## Hf2Ti3CN4 (R-3m), neutral Ti vacancy (site 2 of 2), 40-atom cell
DFT (r2SCAN) results
average outward displacement of the defect's nearest neighbors: 0.093 Å
largest atomic shift in the host crystal: 0.093 Å

## Hf1 O8 Ti1 W2 (Pmmm)
DFT-PBEsol results
near-Fermi-level density of states (DOS, window half-width ≈ 0.4 eV): 0.603 states/eV per atom

## orthorhombic YCrO3
DFT (LDA) results
remark: not the ground state
maximum local spin moment: 2.935 μ_B
experimental value: ordered moment 2.45 μB (orthorhombic perovskite, for Cr, 12 K, neutron powder diffraction)

## Al4Sb2AsP (P-42m)
DFT-PBEsol results
remark: doubtful: it includes the strain energy of another functional's geometry
formation energy referenced to the P-43m phases of Al4Sb3P and Al4As3P: 19.18 meV/atom